{"formula": "(0001) Na2Ca2N surface", "sg": "P-3m1, No. 164", "xc": "r²SCAN+rVV10", "work function [eV]": 2.9}
{"formula": "Ca2Pt3O8", "sg": "R-3m, No. 166", "case": "temperature: 300", "xc": "Boltzmann equation in PET-MAD, on a structure that the potential relaxed and DFT didn't", "mean lattice thermal conductivity at 300 K by the Boltzmann equation in a learned potential [W/(m K)]": 22.64, "lattice thermal conductivity in its best direction at 300 K by the Boltzmann equation in a learned potential [W/(m K)]": 26.85, "lattice thermal conductivity in its worst direction at 300 K by the Boltzmann equation in a learned potential [W/(m K)]": 14.20, "ratio of the best direction's lattice thermal conductivity to the worst's at 300 K by the Boltzmann equation in a learned potential": 1.89, "mean lattice thermal conductivity with one isotope of each element at 300 K by the Boltzmann equation in a learned potential [W/(m K)]": 22.87, "mean width of the phonons, as a share of their frequency, at 300 K by the Boltzmann equation in a learned potential [%]": 0.75}
{"formula": "lanthanum monoselenide (LaSe)", "sg": "Fm-3m, No. 225", "xc": "a learned potential, at 300 K with vibrations, on a structure that the potential relaxed and DFT didn't", "volume at 300 K with vibrations by a learned potential [Å³ per atom]": 27.73, "measured": "volume = 27.60 Å³/atom (diffraction)"}
{"formula": "Mg3Rh4Al", "sg": "Im-3m, No. 229", "xc": "the RPA on formation and cohesion (on r²SCAN's orbitals)", "formation energy by the RPA [eV per atom]": -0.63, "cohesive energy by the RPA [eV per atom]": 4.37}
{"formula": "lanthanum monobismuthide (LaBi)", "sg": "Fm-3m, No. 225", "case": "temperature: 300, grain: 50", "xc": "Boltzmann equation in PET-MAD, on a structure that the potential relaxed and DFT didn't", "mean lattice thermal conductivity in grains of 50 nm at 300 K by the Boltzmann equation in a learned potential [W/(m K)]": 4.25}
{"formula": "Ti4CN2", "sg": "Cmmm", "xc": "r2SCAN", "magnetic moment [μB per atom]": 0.0}
{"formula": "(10-13) Ca3Mg2Cu2Sb4 surface", "sg": "P-3m1, No. 164", "xc": "r2SCAN", "surface energy [J/m²]": 0.7}
{"formula": "NdAg3As", "sg": "P4/nmm, No. 129", "xc": "BEEF-vdW", "volume [Å³ per atom]": 23}
{"formula": "LaBiBr6", "sg": "P-6, No. 174", "xc": "r2SCAN", "shear modulus [GPa]": 8, "Young's modulus [GPa]": 22}
{"formula": "AuInSiTe4", "sg": "I-4, No. 82", "xc": "r2SCAN", "volume [Å³ per atom]": 32}
{"formula": "AlTa7N8", "sg": "Fm-3m", "xc": "Meep, on r²SCAN", "contrast of the mask's dense lines [%]": 100, "mask's difference in best focus between two pitches [nm]": 11.3}
{"formula": "AgScO2", "sg": "R-3m, No. 166", "xc": "r2SCAN", "calculated least direct gap [eV]": 2.84}